First-principles data

## BeCdMg₄S₆ (P2/m, No. 10)
GGA-PBEsol results
volume per atom: 17.0 Å^3/atom

## CrScMg₂O₆ (C2/m, No. 12)
SevenNet-0 (machine-learned potential) results
volume per atom: 10.7 Å^3/atom

## Ca₃SrSiGe (Cm, No. 8)
GGA-PBEsol results
volume per atom: 28.2 Å^3/atom

## CsCl-type AuTi, under 5 GPa pressure
r2SCAN+rVV10 results
volume per atom: 16.6 Å^3/atom
measured: AuTi (Pm-3m) at ambient pressure: volume = 17.23 Å³/atom (diffraction)